Ca2SnZrO6 [Fm-3m], pressurized to 5 GPa
functional: PET-MAD-S 1.6+D3(BJ) (machine-learned potential)
mean atomic volume: 13.0 Å^3/atom

Ti3Ir3GeSi2 [P-6], -2% (0001) biaxial strain
functional: PET-OMAD-S (machine-learned potential)
mean atomic volume: 14.1 Å^3/atom

Al3P2As [Cm]
functional: MACE-MPA-0 (machine-learned potential)
mean atomic volume: 21.6 Å^3/atom

SiBr4 [P21/c], +1.5% biaxial strain in the (100) plane
functional: PET-MAD-S 1.6+D3(BJ) (machine-learned potential)
mean atomic volume: 33.9 Å^3/atom
measured: unstrained SiBr4 (P21/c): volume = 33.91 Å³/atom (147 K, diffraction)

Nb2CN [C2/m], uniaxial strain ε = +3% along [100]
functional: DFT (PBE)
mean atomic volume: 11.3 Å^3/atom

ordered Sn0.2Si0.8C [P3m1], +0.75% (0001) biaxial strain
functional: DFT (PBEsol)
mean atomic volume: 11.6 Å^3/atom

CdHgTe2 [P3m1]
functional: Stillinger-Weber (force field)
mean atomic volume: 33.8 Å^3/atom

Ga2PAs [P3m1]
functional: DFT (PBEsol)
mean atomic volume: 21.8 Å^3/atom

Fe2Ni [C2/m], +0.5% (001) biaxial strain
functional: MACE-MPA-0 (machine-learned potential)
mean atomic volume: 11.6 Å^3/atom

AgNiSn2 [P-3m1]
functional: DFT (PBE)
mean atomic volume: 20.4 Å^3/atom

magnesium oxide
functional: DFT (PBEsol)
mean atomic volume: 9.4 Å^3/atom
measured: volume = 9.34 Å³/atom (300 K, diffraction)

ordered Sn0.25Si0.25Ge0.5 [P3m1], pressurized to 3 GPa
functional: MACE-MPA-0 (machine-learned potential)
mean atomic volume: 24.3 Å^3/atom

HfSiP2I2 [Pm], pressurized to 0.5 GPa
functional: r²SCAN+D3(BJ)
mean atomic volume: 28.8 Å^3/atom

Ta3WN4 [Imm2], -2% (010) biaxial strain
functional: DFT (r2SCAN)
mean atomic volume: 10.3 Å^3/atom

cupric oxide [P42/mmc]
functional: DFT (r2SCAN)
mean atomic volume: 10.7 Å^3/atom
measured: CuO (C2/c): volume = 10.11 Å³/atom (diffraction)

W2MoO9 [P-3m1]
functional: PET-OMat-S (machine-learned potential)
mean atomic volume: 14.2 Å^3/atom

PZT 50/50 [P4mm]
functional: DFT (PBEsol)
mean atomic volume: 13.5 Å^3/atom

Co3Cu3Sn2 [R3m]
functional: DFT (PBEsol)
mean atomic volume: 13.0 Å^3/atom

Ta2GaC MAX phase
functional: PET-MAD-S 1.6 (machine-learned potential)
mean atomic volume: 14.1 Å^3/atom

BaPbW2O8 [I-4]
functional: DFT (PBEsol)
mean atomic volume: 15.7 Å^3/atom

K2TaNbO6 [Amm2]
functional: DFT (PBEsol)
mean atomic volume: 19.6 Å^3/atom

ZrMo2ReS8 [P3m1]
functional: PBE+D3(BJ)
mean atomic volume: 18.2 Å^3/atom

InWO3 [Pm-3m]
functional: PET-OMat-S (machine-learned potential)
mean atomic volume: 13.5 Å^3/atom

BIBO (bismuth triborate)
functional: DFT (PBEsol)
mean atomic volume: 11.6 Å^3/atom
measured: volume = 11.13 Å³/atom (diffraction)

ReSO6 [I4/mmm], pressurized to 7.5 GPa
functional: PET-OMAD-S (machine-learned potential)
mean atomic volume: 10.5 Å^3/atom

Ti3WSi8 [Amm2], uniaxial strain ε = -1% along [100]
functional: PET-OMAD-S (machine-learned potential)
mean atomic volume: 13.8 Å^3/atom

InBP2 [P-4m2]
functional: DFT (r2SCAN)
mean atomic volume: 17.8 Å^3/atom

MgSnO2 [Imma], at 4 GPa
functional: PBE+D3(BJ)
mean atomic volume: 14.9 Å^3/atom

Zn2ZrTiO6 [R-3], R-3 site ordering, fraction of unlike pairs = 100%
functional: DFT (PBE)
mean atomic volume: 11.4 Å^3/atom

BaFe2HfO6 [R32]
functional: PET-OMat-S (machine-learned potential)
remark: not the ground state
mean atomic volume: 12.5 Å^3/atom

MnNiZn2 [P4/mmm]
functional: MACE-MPA-0 (machine-learned potential)
mean atomic volume: 12.8 Å^3/atom

PtPdSi2 [P21]
functional: DFT (r2SCAN)
mean atomic volume: 15.0 Å^3/atom